Simulation summary

When CrV3O6 (R3) is calculated with DFT-PBE (remark: doubtful), the unit-cell parameter c is 13.90 Å.

We ran MACE-MPA-0 (machine-learned potential) on RuCo3PtSi10 (Imm2) (remark: without LO-TO splitting) and found that its top zone-centre optical mode is 378 cm-1.

We ran AM05 on Sn2SiGeO8 (Pmmm) (-0.5% biaxial strain in the (001) plane) and found that its electron band mass is 0.19 m0.

We ran PBE+D3(BJ) on SnBi2Sb2Te7 (P-3m1) (at 1 GPa) and found that its lowest q = 0 optical phonon frequency ν_opt (minus sign if imaginary) is 23.38 cm-1.

We ran DFT (r2SCAN) on a 2D sheet of Hf3ZrSe8 (uniaxial strain ε_xx = +1.5%, x ∥ shortest lattice vector) and found that its electron affinity is 5.02 eV.

When tetragonal La2CoO4 (I4/mmm) (+2% (110) biaxial strain, out-of-plane dimension fixed) is calculated with DFT-PBE, the mean nearest-neighbour (NN) spacing is 2.182 Å, the shortest La–neighbor distance in the first coordination shell is 2.370 Å and the distance from La to its farthest first-shell neighbor is 2.817 Å.

When Zr3Ga2 (P4/mbm) (applied [100]–[001] shear of +4.5%) is calculated with DFT (r2SCAN), the electronic DOS in a window of about ±0.2 eV centered on the Fermi energy is 1.046 states/eV per atom, the elastic strain energy is 11.38 meV/atom and the shear stress is 4.071 GPa.

We ran PET-OMat-S (machine-learned potential) on Sn2CGe (P3m1) and found that its G_Hill is 26.41 GPa, its Hill-averaged Young's modulus is 69.39 GPa, its C11 is 91.22 GPa, its C12 is 42.76 GPa, its C13 is 43.55 GPa and its C33 is 121.2 GPa.

In experiments on Li2O (Fm-3m), the optical gap is 6.6 eV (optical absorption). When lithium oxide (Li2O) (Pn-3m) is calculated with GW (G0W0 from PBEsol), the computed band gap is 4.44 eV.

We ran DFT (r2SCAN) on Pb5C3Ge2 (P3m1) (pressure: 4.5 GPa) and found that its volume is 21.9 Å^3/atom.

We ran DFT-PBEsol on Ba4FeNiO8 (Pc) ((001) in-plane biaxial strain of +2.25%) and found that its largest local magnetic moment (spin contribution) is 2.922 μB.

When unstrained HfO2 (monoclinic, P21/c) is measured, the smallest direct gap is 5.61 eV (powder, 300 K, diffuse reflectance). We ran DFT (r2SCAN) on t-hafnia ((001) in-plane biaxial strain of +0.5%) and found that its computed smallest valence-to-conduction band gap at the same k-point is 4.842 eV.

We ran B3LYP on CdMg4O5 (I-4m2) and found that its computed band gap is 3.75 eV.

We ran optB86b-vdW on CdMn3Te4 (P-3m1) and found that its largest local magnetic moment (spin contribution) is 4.009 μB.

We ran PET-OMAD-S (machine-learned potential) on Zn6AlSb (R-3m) and found that its volume is 17.1 Å^3/atom.

We ran MACE-MPA-0+D3(BJ) (machine-learned potential) on CaBaO4 (P21/c) and found that its formation energy from the elements is -2.13 eV per atom.